Compound, Symmetry, Method, Atomic volume [A^3/atom], experiment
EuIn4, C2/m, r²SCAN, 27.8, volume 27.29 Å³/atom (diffraction)